When a tantalum-on-hafnium substitution in C14 Os<sub>2</sub>Hf (1 of 12 replaced) is calculated with r2SCAN meta-GGA, the N(E) within ~0.4 eV of E<sub>F</sub> is 0.820 states/eV per atom.
In the lab, unstrained H2NiO2 (P-3m1) shows a = 3.117, c = 4.595 Å. When H2NiO2 (space group P-3m1) (under +0.75% of biaxial strain in the (0001) plane) is calculated with rev-vdW-DF2, the a is 3.166 Å and the cell parameter along the c axis is 4.416 Å.
When the neutral antimony vacancy (site 2 of 2) in Pd<sub>2</sub>MnTiSb<sub>2</sub> (space group R3m) (24-atom host supercell) is calculated with DFT-LDA, the mean outward displacement of first-shell atoms from the defect site is -0.016 Å and the largest displacement of a host atom is 0.065 Å.
When an AuSbTe<sub>2</sub>(11-20) slab (space group R3m) (slab thickness = 4.1 Å) is calculated with DFT (PBE), the ionization energy is 4.0 eV.
We ran r2SCAN meta-GGA on the (001) surface of Mo2CoS4 (space group C2/m) (5.4 Å film) and found that its workfunction is 5.2 eV.
Experimentally, GeS2 (I-42d) has a volume of 22.88 Å³/atom (diffraction). When tetragonal GeS2 (space group I-42d) is calculated with DFT (PBEsol), the volume per atom is 23 A^3/atom.
We ran DFT (PBE) on a TiHfN<sub>2</sub>(110) slab (space group P4/mmm) (slab thickness = 8.8 Å) (remark: doubtful: it includes the strain energy of another functional's geometry) and found that its surface energy per unit area is 1.4 J m⁻².
When the (11-20) surface of Co3Ge2 (space group P-6m2) (3.9 Å film) is calculated with DFT (PBEsol), the surface energy per unit area is 1.6 J m⁻².
We ran MACE-MPA-0 (machine-learned potential) on an arsenic-on-phosphorus substitution in AlP (space group Imm2) ((110)-oriented, in-plane biaxial strain of -1%, 1 of 16 sites doped) and found that its substitution energy is 0.3 eV.
We ran rev-vdW-DF2 on a sheet of AlSe (space group C2/m) (2 layers) and found that its electron effective mass is 0.38 mₑ.
When a high-temperature LaBO<sub>3</sub>(010) slab (slab thickness = 5.1 Å) is calculated with DFT (PBE), the ionization energy is 6.5 eV.
We ran DFT (PBE) on Ca<sub>2</sub>Cs<sub>2</sub>Br<sub>5</sub>Cl (space group I4/mmm) and found that its heat of formation is -2.1 eV atom⁻¹.
When Zr<sub>3</sub>CN<sub>2</sub> (space group P-3m1) is calculated with DFT (PBE), the a is 3.280 Å and the cell parameter along the c axis is 8.020 Å.
We ran MACE-MPA-0 (machine-learned potential) on neutral platinum on the nickel site (4-fold site) in Ni<sub>3</sub>Pd<sub>2</sub>Pt<sub>3</sub>Si<sub>4</sub> (space group Pm) (relative to the pure elements, supercell of 24 atoms) and found that its formation energy is -0.1 eV.
We ran rev-vdW-DF2 on a gallium-on-iron substitution in CdI2-type FeI<sub>2</sub> (1 of 8 replaced) and found that its N(E) within ~0.4 eV of E<sub>F</sub> is 0.932 states/eV per atom, its spin polarization near the Fermi level is -13.37 %, its total spin moment m<sub>s</sub> of the cell is 4.47 μB and its maximum local spin moment is 3.340 μB.
We ran HSE03 on a two-dimensional structure of GaInTe<sub>2</sub> (space group P6<sub>3</sub>mc) (2 layers thick) and found that its theoretical E<sub>g</sub> (direct) is 1.514 eV.